According to HSE06, HgCdMg2Te4 (P3m1, No. 156) has a mean atomic volume of 34.6 Å3/atom.
According to MACE-MPA-0 (machine-learned potential), a (110)-oriented SnSi3C2Ge2 surface (Fmm2, No. 42) (t_film = 4.9 Å) has a surface energy σ of 0.69 J/m2.
According to r2SCAN, CaMgTe2Mo2O12 (P-4, No. 81) has an electron effective mass of 1.52 mₑ.
At the r2SCAN0 level, AlGaInSb3 (P3m1, No. 156) shows a calculated widest gap in the density of states around EF of 1.473 eV and a calculated energy separation between the highest filled and lowest empty states of 1.473 eV.
According to WC, a (10-10)-oriented In6Ag3Ba2 surface (P-62m, No. 189) (t_film = 22.3 Å) has a vacuum work function of 2.66 eV.
At the r2SCAN level, a Pb dopant on an Al site (PbAl) in AlPd9Ti2 (P4/mmm, No. 123) (on 1 of 4 sublattice sites) shows a substitution energy of 1.39 eV.
According to WC, As substituting for N (site 3 of 3) in Hf3ZrN3 (R3m) (1 in 12) has an average DOS within approximately ±0.4 eV of the Fermi level of 0.436 states/eV per atom.
According to PBEsol, a Ni dopant on a Pd site (NiPd) (4-fold site) in Pd2BaP2 (Cmme, No. 67) (on 1 of 12 sublattice sites) has an average DOS within approximately ±0.4 eV of the Fermi level of 0.540 states/eV per atom.
According to N12, a two-dimensional (2D) nanosheet of MoTaS2Se2 (P2/m, No. 10) (2L) has a vacuum work function of 5.17 eV.
According to PBEsol, Ga substituting for Si in CsSiP2O7F (P21) (1 in 4) has a net magnetic moment of the simulation cell (spin only) of 1 μB and a largest local spin magnetic moment μ_spin of 0.078 μB.
According to r2SCAN, Zn2Hg2CdSe5 (I-4m2, No. 119) has a mean atomic volume of 26.5 Å3/atom.
According to r2SCAN, the (100) surface of CsNaSb (I4/mmm) (8.2 Å film) has a mean nearest-neighbour distance of 3.253 Å, a slab thickness d between the centres of the outermost atoms of 7.016 Å and a shortest interatomic distance of 2.843 Å.
As measured, CdI2 (P3m1) has a volume of 35.45 Å³/atom (diffraction). According to rVV10, CdI2 (P-3m1, No. 164) has a mean atomic volume of 36.6 Å3/atom.
At the MS-PBEl level, CuNb6P2 (P-62m, No. 189) shows an average DOS within approximately ±0.4 eV of the Fermi level of 0.741 states/eV per atom.
According to HSE06, a Pb dopant on an Ag site (PbAg) in GaAg2SrGe (I4mm, No. 107) (on 1 of 10 sublattice sites) has an average DOS within approximately ±0.4 eV of the Fermi level of 0.308 states/eV per atom.
According to r2SCAN, NbRuPt2 (P4/mmm) has an average DOS within approximately ±0.4 eV of the Fermi level of 0.558 states/eV per atom.
At the rVV10 level, Pt substituting for Se (site 2 of 2) in GaSe (P-6m2) (6.25% Pt) shows a unit cell dimension a of 3.842 Å, a c-axis length of 15.68 Å, an average distance from the dopant site to its 3 nearest neighbors of 2.481 Å and a relative change in volume per atom of -2.278 %.
According to rVV10, Mo2SeTe3 (P2/m, No. 10) has an electron effective mass of 0.59 mₑ.
At the HSE06 level, a (001)-oriented YSrO surface (C2/m, No. 12) (t_film = 7.8 Å) (remark: doubtful: it includes the strain energy of another functional's geometry) shows a surface energy σ of 0.60 J/m2.
At the PET-MAD-S 1.6 (machine-learned potential) level, a (100)-oriented SnCuPd4 surface (C2/m, No. 12) (t_film = 9.0 Å) shows a surface energy σ of 1.30 J/m2.
At the rVV10 level, a Ga dopant on a Te site (GaTe) in smirnite (Bi2TeO5) (on 1 of 4 sublattice sites) shows a net magnetic moment of the simulation cell (spin only) of 0.996 μB and a largest local spin magnetic moment μ_spin of 0.147 μB.
According to r2SCAN+D3(BJ), a sheet of Ga2TeSe (P63mc) (3 layers) (remark: doubtful) has an electron affinity χ of 4.67 eV.
According to vdW-DF-cx, a (100)-oriented FeTi4 surface (I4/m, No. 87) (t_film = 3.5 Å) has a vacuum work function of 3.59 eV.
According to HSE06, a (110)-oriented ZnCaP surface (C2/m, No. 12) (t_film = 7.4 Å) has a VBM depth below vacuum of 3.87 eV.